Computed values

crystal	space group	case	functional	volume [A^3/atom]	observed
VSSe	P-6m2	ε_biax = +1% in the (0001) plane	PBE+D3(BJ)	18.0	-
InGaO3	I4/mcm	-	SevenNet-l3i5 (machine-learned potential)	11.2	InGaO3 (P63/mmc): volume = 11.42 Å³/atom (diffraction)